Calculated properties

In experiments on NiS (R3m), the volume is 14.02 Å³/atom (diffraction). With PBE, we obtain for nickel sulphide (NiS) (space group Fm-3m, cubic) a volume of 13.3 Å^3/atom.
Calculations on Cu2CoSiS4 (space group I-42m) (-0.8% biaxial strain in the (001) plane) with r²SCAN yield a perpendicular strain ε_⊥ along the (001) normal of 0.906 %.
With PBE, we obtain for TiTa2Nb2N5 (space group R3m, rhombohedral) (at 4 GPa) a volumetric strain of -1.267 %.
With PBEsol, we obtain for HfSn5O6 (space group P-6, hexagonal) a theoretical bandgap energy of 0.00 eV.
In experiments on BaTiO3 (Pm-3m), the volume is 12.86 Å³/atom (diffraction). With r²SCAN, we obtain for cubic barium metatitanate (space group Pm-3m, cubic) a volume of 12.9 Å^3/atom.
With MS2, we obtain for Zn2AsI (space group P-6m2, hexagonal) a theoretical bandgap energy of 0.00 eV.
Calculations on WMoS4 (space group P-6m2, hexagonal) (at 6 GPa) with PBE+D3(BJ) yield a static relative permittivity of 13.6.
With r²SCAN, we obtain for ScP2S4I (space group P4/mmm, tetragonal) (at 6 GPa) a volumetric strain of -9.181 %.
With CHGNet 0.3.0 (machine-learned potential), we obtain for Cd3BiNAs2 (space group P-6m2, hexagonal) (at 3 GPa) a volume of 25.7 Å^3/atom.
Calculations on InScAl2Sb4 (space group Pmm2, orthorhombic) with PET-OMAD-S (machine-learned potential) (remark: without LO-TO splitting) yield a maximum zone-center phonon frequency (no LO-TO splitting) of 304 1/cm.
With HSE06@PBE, we obtain for ZrSiC2 (space group P3m1, trigonal) (P3m1 order with 38% unlike pairs) a theoretical bandgap energy of 1.72 eV.
Calculations on AgNi2F7 (space group C2/c, monoclinic) with PBE+U yield a net magnetization of 0.20 μ_B/atom.
Experimentally, MoSSe (P3m1) has a band gap of 1.96 eV (film, 1 layer, 13 K, scanning tunnelling spectroscopy). Calculations on MoSSe (space group P-6m2) (-2% biaxial strain in the (0001) plane) with PBE yield a theoretical bandgap energy of 0.81 eV.
In experiments on GaInO3 (P63/mmc), the volume is 11.42 Å³/atom (diffraction). Calculations on GaInO3 (space group R3c, rhombohedral) with MACE-MPA-0 (machine-learned potential) yield a volume of 11.4 Å^3/atom.
With MACE-MPA-0 (machine-learned potential), we obtain for BiRuO3 (space group R3c) a volume of 12.8 Å^3/atom.
With GW (G₀W₀@PBE), we obtain for Nb2SnO6 (space group P-3m1, trigonal) (at 6 GPa) a theoretical lowest direct bandgap of 1.811 eV.
In the lab, Si0.75Ge0.25 (diamond-type random alloy, Fd-3m) shows a highest zone-centre phonon of 502 cm⁻¹ (film, 300 K, Raman scattering). With PET-OMAD-S (machine-learned potential), we obtain for GeSi3 (space group R3m) (at 1.5 GPa) (remark: without LO-TO splitting) a maximum zone-center phonon frequency (no LO-TO splitting) of 498 1/cm.
With TPSS, we obtain for tetragonal PbTiO3 (space group P4mm) a hole conductivity effective mass (directional harmonic mean) of 0.468 m_e.
With PBE, we obtain for Ag3Li3Ga2 (space group P-6m2, hexagonal) a N(E) within ~0.2 eV of E_F of 0.359 states/eV per atom.
Calculations on BiSbS3 (space group Immm) with r2SCAN+D3(BJ) yield an a-axis lattice constant of 4.379 angstrom, a b of 5.123 angstrom, a length of lattice vector c of 21.89 angstrom, a ρ of 5.775 g/cm³, an average nearest-neighbour interatomic distance of 2.644 angstrom and a shortest bond length from S to its first coordination sphere of 2.561 angstrom.
With PBE, we obtain for orthorhombic TiNiSi (+3% uniaxial strain along [010], other dimensions held) a N(E) within ~0.4 eV of E_F of 0.616 states/eV per atom, a strain energy per atom of 9.041 meV/atom and a uniaxial stress (tension positive) of 7.485 GPa.
Calculations on Sr2PdTeO6 (space group I4/m) (on the lattice of Sr2NiTeO6) with PBE yield a N(E) within ~0.2 eV of E_F of 0.180 states/eV per atom.
With HSE06, we obtain for In3GaSbP3 (space group R3m) (-1.5% biaxial strain in the (0001) plane, other dimensions held) a theoretical bandgap energy of 0.88 eV.
Calculations on In2AuSb3 (space group Imm2, orthorhombic) with r²SCAN yield a volume of 33.0 Å^3/atom.